GGA-PBEsol run on Sn₃Ba₂O₈ in C2/m, (001) biaxial strain, ε = -0.75% finished: calculated E_gap = 2.25 eV
HSEsol run on lithium oxide (Li₂O) in P4₂/mnm, (001) biaxial strain, ε = +1% finished: calculated E_gap = 4.92 eV [experiment: unstrained Li2O (Fm-3m): band gap 8.0 eV]